| crystal | symmetry | experimental value | method | result |
|---|---|---|---|---|
| Ti3NiSi4 | Pmm2 | - | PBE | a-axis lattice constant 3.644 Å; lattice constant b 6.833 Å; lattice parameter c 4.598 Å; mass density 4.564 g/cm^3; average nearest-neighbor distance ⟨dNN⟩ 2.464 Å; min. Ti–1NN distance 2.517 Å |
| BiAsO4 | I41/a | volume = 12.58 Å³/atom (diffraction) | PBEsol | atomic volume 12.7 Å³ per atom |